First-principles data

[DFT-PBEsol] CaZn2P2 (space group P-3m1, no. 164), under uniaxial strain of -2% in the [0001] direction (remark: without LO-TO splitting): ω_max(Γ) = 305 cm-1
[PET-OMAD-S (machine-learned potential)] W2Ta2Si3Ge (space group Pmm2) (remark: without LO-TO splitting): ω_max(Γ) = 430 cm-1
[DFT-PBEsol] L10 iron palladium, at p = 10 GPa (remark: without LO-TO splitting): ω_max(Γ) = 277 cm-1
[DFT-PBEsol] NaInS2 (space group R-3m, no. 166), under biaxial strain of +3% in the (0001) plane (remark: without LO-TO splitting): ω_max(Γ) = 267 cm-1 [observed: NaInS2 (rhombohedral layered, R-3m): highest zone-centre phonon = 293 cm⁻¹ (film, 300 K, Raman)]
[GFN1-xTB (tight binding)] β-tin silicon (space group I4_1/amd, no. 141), under uniaxial strain of -2.4% in the [110] direction (remark: without LO-TO splitting): ω_max(Γ) = 319 cm-1 [observed: unstrained Si (diamond, Fd-3m): highest zone-centre phonon = 519.5 cm⁻¹ (Raman)]
[DFT-PBE] Sc3BSn (space group Pm-3m), on the lattice of Sc3BPb (remark: without LO-TO splitting): ω_max(Γ) = 465 cm-1
[DFT-r2SCAN] ThCr2Si2-type YIr2Si2, at p = 3 GPa (remark: without LO-TO splitting): ω_max(Γ) = 502 cm-1
[PET-OMAD-S (machine-learned potential)] NaCl-type hafnium carbide (remark: without LO-TO splitting): ω_max(Γ) = 401 cm-1
[MACE-MPA-0 (machine-learned potential)] Co4PtSi10 (space group C2/m) (remark: without LO-TO splitting): ω_max(Γ) = 372 cm-1
[PET-MAD-S 1.6 (machine-learned potential)] ordered PbSe0.5Te0.5 (space group R-3m, no. 166) (remark: without LO-TO splitting): ω_max(Γ) = 120 cm-1
[DFT-PBE] B2 LaMg (space group Pm-3m), +1% biaxial strain in the (110) plane (remark: without LO-TO splitting): ω_max(Γ) = 195 cm-1
[DFT-PBE] C11Si (space group Cm) (remark: without LO-TO splitting): ω_max(Γ) = 1264 cm-1
[DFT-PBEsol] BaPbHf2O6 (space group P4/mmm, no. 123) (remark: without LO-TO splitting): ω_max(Γ) = 762 cm-1
[DFT-PBEsol] AlIn2GaAs4 (space group P-42m), +1.6% uniaxial strain along [001] (remark: without LO-TO splitting): ω_max(Γ) = 332 cm-1
[DFT (LDA)] ordered HgSe0.5Te0.5 (space group P-4m2, no. 115), cell parameters taken from Cd2SeTe (remark: without LO-TO splitting): ω_max(Γ) = 164 cm-1
[DFT-PBE] MgIn3 (space group P4/mmm, no. 123), starting from the P4/mmm structure (remark: without LO-TO splitting): ω_max(Γ) = 175 cm-1